{"formula": "NiAs-type PdSb", "xc": "LDA", "density of states N(E) averaged over approximately EF ± 0.2 eV [states/eV per atom]": 0.430, "average Fermi velocity [10⁵ m/s]": 8.214}
{"formula": "ordered Hf0.5Zr0.5C", "sg": "P4/mmm, #123", "xc": "PBEsol", "density of states N(E) averaged over approximately EF ± 0.2 eV [states/eV per atom]": 0.141}
{"formula": "Ru", "xc": "PBEsol", "density of states N(E) averaged over approximately EF ± 0.2 eV [states/eV per atom]": 0.770}
{"formula": "C40 NbSi2", "xc": "PBE", "density of states N(E) averaged over approximately EF ± 0.2 eV [states/eV per atom]": 0.387}
{"formula": "AuIn2Sn2(0 0 1) surface", "sg": "C2/m, #12", "case": "6.4 Å thick", "xc": "PBE", "remark": "doubtful", "density of states N(E) averaged over approximately EF ± 0.2 eV [states/eV per atom]": 0.442}
{"formula": "IrLaSi3(1 0 0) surface", "sg": "I4mm, #107", "case": "4.3 Å thick", "xc": "PBE", "density of states N(E) averaged over approximately EF ± 0.2 eV [states/eV per atom]": 0.654}
{"formula": "CoRuSi2(1 1 0) surface", "sg": "P4/mmm, #123", "case": "6.2 Å thick", "xc": "WC", "density of states N(E) averaged over approximately EF ± 0.2 eV [states/eV per atom]": 0.427}
{"formula": "NiPtSi2(1 0 0) surface", "sg": "Pmn21, #31", "case": "7.0 Å thick", "xc": "r2SCAN", "density of states N(E) averaged over approximately EF ± 0.2 eV [states/eV per atom]": 0.379}
{"formula": "NbS4Se2W2", "sg": "Cm, #8", "case": "two-dimensional (2D) nanosheet, 2-layer", "xc": "rev-vdW-DF2", "density of states N(E) averaged over approximately EF ± 0.2 eV [states/eV per atom]": 0.400}
{"formula": "L10 CoPt", "sg": "P4/mmm", "measured": "ordered moment = 1.7 μB (for Co, on a powder)", "xc": "PBE", "density of states N(E) averaged over approximately EF ± 0.2 eV [states/eV per atom]": 1.137, "average Fermi velocity [10⁵ m/s]": 3.713, "spin polarisation near the Fermi level [%]": -64.63, "largest local spin magnetic moment μ_spin [Bohr magnetons]": 1.905}
{"formula": "tetragonal Si2W(0 0 1) surface", "case": "15.6 Å thick", "xc": "WC", "density of states N(E) averaged over approximately EF ± 0.2 eV [states/eV per atom]": 0.393}
{"formula": "L11 NiCu", "sg": "R-3m", "case": "(10-10) surface, 5.8 Å film", "xc": "PBE", "density of states N(E) averaged over approximately EF ± 0.2 eV [states/eV per atom]": 1.084, "largest local spin magnetic moment μ_spin [Bohr magnetons]": 0.641}